C4H26B14N4O26 (P-1): theory against experiment

Volume
- lab: 8.89 Å³/atom (293 K, diffraction)
- calculated, r2SCAN+rVV10: 8.66 Å³/atom